First-principles data

Sr2Au3Pb (space group No. 166) by DFT (LDA) => computed electronic band gap 0.00 eV
Zn2AlBiO6 (space group No. 146), -3% biaxial strain in the (11-20) plane by PBE0 => computed electronic band gap 3.20 eV
LiO (space group P42/mnm), at 20 GPa by DD-RSH-CAM => computed electronic band gap 8.93 eV; vs experiment: LiO (P63/mmc) at ambient pressure: optical gap 3.0 eV (powder, 295 K, UV/Vis diffuse reflectance)
Mg4Zn3O7 (space group No. 139) by DFT-HSE06 => computed electronic band gap 3.67 eV
Sc4BiSb3S4 (space group No. 107) by DFT-r2SCAN => computed electronic band gap 0.00 eV
TiAl3 (space group Pmmm) by SG4 => computed electronic band gap 0.00 eV; vs experiment: TiAl3 (phase not stated): band gap 0 eV (metallic, no gap)
Ca6Se3S2 (space group C2/m) by SCAN0 => computed electronic band gap 1.68 eV
Ba2ZnO3 (space group No. 62) by DFT-r2SCAN => computed electronic band gap 3.13 eV
ZrCo2P2 (space group No. 164), +1% uniaxial strain along [11-20] by PBEsol+DMFT => computed electronic band gap 0.00 eV
BeZn2Te3 (space group No. 44) by DFT-HSE06 => computed electronic band gap 2.81 eV
tetragonal perovskite KNbO3, -2% uniaxial strain along [001] by DFT-HSE06 => computed electronic band gap 2.93 eV
Sc5InN6 (space group No. 10) by r2SCAN0 => computed electronic band gap 2.53 eV
ScRuGa (space group No. 63) by DFT-HSE06 => computed electronic band gap 0.00 eV
VS2 (space group No. 160), -2.4% uniaxial strain along [1-100] by HSE06+D3(BJ) (remark: doubtful) => computed electronic band gap 0.34 eV
VTa4NbC6 (space group No. 164) by HISS => computed electronic band gap 0.00 eV
Cs2KOBr (space group No. 123), on the lattice of Cs2KOI by r2SCAN+D4 => computed electronic band gap 0.72 eV
TiTa2C2 (space group No. 71) by DFT-HSE06 => computed electronic band gap 0.00 eV
SrP4 (space group No. 14) by HISS => computed electronic band gap 1.14 eV
La6FeRuBi2 (space group No. 160) by HSEsol+SOC => computed electronic band gap 0.00 eV
Zn3Se2O (space group No. 36) by DFT-HSE06 => computed electronic band gap 2.14 eV
CuInSe2 (space group No. 115), -1.5% biaxial strain in the (001) plane by DFT (LDA) => computed electronic band gap 0.00 eV; vs experiment: unstrained CuInSe2 (chalcopyrite, I-42d): band gap 0.98 eV
Zn3Al (space group No. 12), -2% biaxial strain in the (010) plane by HISS => computed electronic band gap 0.00 eV
ZrAu2Zn (space group No. 225) by rSCAN => computed electronic band gap 0.00 eV
YAP (YAlO3), -2.4% biaxial strain in the (001) plane, other dimensions held by DFT-r2SCAN => computed electronic band gap 6.12 eV
ZnNb2B6 (space group No. 191) by HSEsol => computed electronic band gap 0.00 eV
Li2PbF6 (space group No. 162) by DFT-HSE06 => computed electronic band gap 5.39 eV
TiAuNiAl (space group No. 216) by DFT-HSE06 => computed electronic band gap 0.00 eV
HfTiO4 (space group I41md), +1.2% uniaxial strain along [001] by DD-PBE0+SOC => computed electronic band gap 4.05 eV; vs experiment: HfTiO4 (orthorhombic, Pbcn): optical gap 3.42 eV (nanostructure, nanocrystalline sputtered film, allowed indirect transition, optical transmission)
BaSrBiBr (space group R-3m) by MS0 => computed electronic band gap 2.03 eV
ordered Mg0.5Hg0.5S0.75Se0.25 (space group No. 160), on the lattice of Mg2Cd2S3Se by DFT-r2SCAN => computed electronic band gap 0.66 eV
Ga3N2As (space group No. 44) by HSE12 (remark: doubtful) => computed electronic band gap 0.35 eV
VW2CN2 (space group No. 38), on the lattice of NbW2CN2 by PBEsol+DMFT => computed electronic band gap 0.00 eV